Mo2O4(P2O7) (Pnma): theory against experiment

Volume. Calculations give 14.17 Å³/atom with r2SCAN+U and 14.18 Å³/atom with r2SCAN. In the lab it is 13.79 Å³/atom (diffraction).